DFT results

AgIn$_{5}$Te$_{8}$ [P$\bar{4}$2m, tetragonal]; r2SCAN; ΔE$_{f}$ -0.43 eV per atom [experiment: formation enthalpy = -507.1 kJ/mol (powder, 298 K, solid-state EMF at 420-489 K)]
Ca$_{2}$CuSnN [P4/mmm, tetragonal]; r2SCAN; ΔE$_{f}$ -0.51 eV per atom
SrYAgSe$_{3}$ [C2/m, monoclinic]; mBEEF; ΔE$_{f}$ -1.67 eV per atom
BaLa2O4 [Cmcm]; SCAN+rVV10 (remark: doubtful: it includes the strain energy of another functional's geometry); ΔE$_{f}$ -3.54 eV per atom
Na$_{2}$Fe$_{2}$OSe$_{2}$ [I4/mmm, tetragonal]; WC; ΔE$_{f}$ -0.85 eV per atom
Ni$_{3}$Al$_{2}$Bi [P$\bar{6}$m2, hexagonal]; PBEsol; ΔE$_{f}$ -0.26 eV per atom
SrInZn$_{2}$Ga [Imm2, orthorhombic]; WC; ΔE$_{f}$ -0.34 eV per atom
PbHg2ZnTe3S [Pmm2]; PET-MAD-S 1.6+D3(BJ) (machine-learned potential); ΔE$_{f}$ -0.32 eV per atom
KAgPbF6 [P312]; PBEsol; ΔE$_{f}$ -1.94 eV per atom
CsNaC2 [Pmmn]; LDA; ΔE$_{f}$ 0.41 eV per atom
K$_{2}$In$_{2}$As$_{2}$O [C2/m, monoclinic]; LDA (remark: doubtful: it includes the strain energy of another functional's geometry); ΔE$_{f}$ -0.82 eV per atom
Cs$_{2}$SrCdCl$_{6}$ [Fm$\bar{3}$m, cubic]; MACE-MPA-0 (machine-learned potential); ΔE$_{f}$ -2.01 eV per atom
Sc$_{4}$As$_{3}$Se [Pm$\bar{3}$m, cubic]; PBEsol; ΔE$_{f}$ -1.53 eV per atom
Ag2PtCuAl2 [C2]; PET-OMat-S (machine-learned potential); ΔE$_{f}$ -0.33 eV per atom
CsLi$_{2}$Sb [R$\bar{3}$m, rhombohedral]; MACE-MPA-0+D3(BJ) (machine-learned potential); ΔE$_{f}$ -0.57 eV per atom
RbAgC$_{2}$ [P4/mmm, tetragonal]; HSE06 (remark: doubtful: it includes the strain energy of another functional's geometry); ΔE$_{f}$ 0.34 eV per atom